DFT results

Cd5ZnO6 in C2/m, interstitial N by DFT (r2SCAN) → ΔV on adding one N atom 14.2 Å³, Δμ_tot of the cell upon incorporation of a single N atom 1.08 μ_B
Y3InO6 in R-3, interstitial Co by r2SCAN, against HSE06's band edges → donor depth below E_c 1.08 eV, acceptor transition level relative to the valence band maximum 4.31 eV, depth of the deepest CTL from the closest band edge 2.59 eV
CuIn3As2Se2 in No. 115 by r2SCAN+rVV10 → magnetic moment 0.00 Bohr magnetons per atom
La2ZnO4 in No. 138 by DFT (r2SCAN) → calculated band gap 1.97 eV
Sr5Nb8O24 in No. 221, neutral O vacancy, under oxygen-rich conditions by DFT (r2SCAN) → defect formation enthalpy ΔH_f 5.76 eV
RhSn4 in I41/acd by DFT (r2SCAN) → formation enthalpy -0.20 eV per atom
double perovskite Sr2ZnUO6, (0 1 1) facet by DFT (r2SCAN) → ionization energy 5.03 eV
OsSi15C16 in No. 8 by DFT (r2SCAN) → formation enthalpy -0.15 eV per atom
U2NiC3 in No. 62, (0 0 1) facet by RPBE (remark: on (001), next to Ni and U) → DFT-RPBE energy of side-by-side H2 dissociation products -0.74 eV
Hf3GaC in No. 63, C self-interstitial by DFT (r2SCAN) → E_b of one added C atom -0.19 eV, ΔV on adding one C atom 6.3 Å³, Δμ_tot of the cell upon incorporation of a single C atom 0.00 μ_B
Ba2NiOsO6 in Fm-3m by DFT (r2SCAN) → volumetric mass density 7.93 g cm⁻³, formation energy with respect to competing phases -16 meV atom⁻¹, E_coh per atom 5.45 eV per atom, electronic DOS g(E_F) 0.62 per eV per atom
Ba3V4O13 in No. 15 by r2SCAN+U → atomic volume 16.9 A^3/atom [experimental value: volume 16.68 Å³/atom (diffraction)]